First-principles data

Formula; Space group; Case; Theory; Remark; Result; measured
LaAl₂SnSi; Cmcm; -; PBEsol; -; cell volume per atom 21.6 Å³ per atom; -
Mg₃Cd₃Hg₉P₂Te₁₃; P1; two solute atoms far from each other; HSE06; -; "calculated width of the largest electronic gap close to EF 0.600 eV; calculated energy gap between occupied and unoccupied states 0.000 eV"; -
BeSiSb₂(110) surface; I4̄2d; thickness t = 6.1 Å; HSE06; -; calculated Eg 0.00 eV; -
BaSrBiF₂(100) surface; I4mm; thickness t = 4.1 Å; r²SCAN; doubtful; average DOS within approximately ±0.2 eV of the Fermi level 0.414 states/eV per atom; -
Zr₂Nb₂Pd; I4/mmm; neutral Pd vacancy (V_Pd), simulation box of 25 atoms; mBEEF; -; average DOS within approximately ±0.4 eV of the Fermi level 0.962 states/eV per atom; -
L12 AgCu₃(111) surface; Pm3̄m; thickness t = 6.4 Å; PBEsol; doubtful: the k-mesh, or the interpolation on it, may be too coarse; average DOS within approximately ±0.2 eV of the Fermi level 0.580 states/eV per atom; -
CsSrBiBr₆(112̄0) surface; P312; thickness t = 3.8 Å; r²SCAN; -; E_vac − E_CBM 3.82 eV; -
Ti₄Mo₃; R3̄m; -; vdW-DF3-opt1; doubtful: it includes the strain energy of another functional's geometry; formation energy from the elements -0.07 eV atom⁻¹; -
MoNi₂Zn; -; (110) film, ca. 7 Å thick; PBEsol; -; average DOS within approximately ±0.2 eV of the Fermi level 0.721 states/eV per atom; -
Ta3Sn; Pm-3n; Cd substituting for Sn, 25% Cd; WC; -; average DOS within approximately ±0.4 eV of the Fermi level 1.127 states/eV per atom; -
BaZn₂Sb₂; P3̄m1; -; r²SCAN; -; cell volume per atom 29.1 Å³ per atom; -
BaHo₂PdO₅; P4/mbm; -; PBEsol; -; cell volume per atom 13.5 Å³ per atom; volume = 13.84 Å³/atom (diffraction)
ZnCN₂; C2; Ge-on-C substitution (Ge_C), on 1 of 8 sublattice sites; mBEEF; doubtful: it includes the strain energy of another functional's geometry; ΔE_sub 3.32 eV; -
Cs2TaBr6; P-3m1; (0001) surface, 6.3 Å film; r2SCAN+SOC; -; surface energy per unit area 0.05 J/m^2; -
V2NiCu; P4/mmm; neutral Cu-on-Ni antisite, 36-atom cell; r²SCAN; -; "average displacement of first-nearest-neighbor atoms away from the defect site 0.019 Å; largest host-atom relaxation distance 0.030 Å"; -
Ti₃AuC; Pm3̄m; B-on-C substitution (B_C), on 1 of 8 sublattice sites; HSE06; -; ΔE_sub 1.44 eV; -
Pd₄Bi₃(101) surface; I4/mmm; thickness t = 3.5 Å; PBEsol; doubtful; average DOS within approximately ±0.2 eV of the Fermi level 0.599 states/eV per atom; -
Fe₄Co₆AlGa; C2/m; -; OFR2; -; magnetic moment 1.64 μ_B/atom; -
YPt2Al; P63/mmc; (10-10) surface, 11.2 Å film; MACE-MPA-0 (machine-learned potential); -; surface energy per unit area 1.68 J/m^2; -
SnGeSe₃; P3̄1m; -; vdW-DF3-opt2; -; average DOS within approximately ±0.2 eV of the Fermi level 0.438 states/eV per atom; -
PdAg₂(001) surface; I4/mmm; thickness t = 11.8 Å; SCAN+rVV10; -; WF 4.48 eV; -
HfNi4P2; P42/mnm; -; r²SCAN; -; "unit-cell parameter a 6.871 Å; unit-cell parameter c 3.532 Å"; -
Sc₄RhPt₂Zn(101̄0) surface; R3̄m; thickness t = 4.0 Å; HSE12s; -; WF 3.05 eV; -
delafossite AgInO2; R-3m; Pd substituting for In, 1 in 7; PET-OMat-S (machine-learned potential); -; ΔE_sub 3.23 eV; -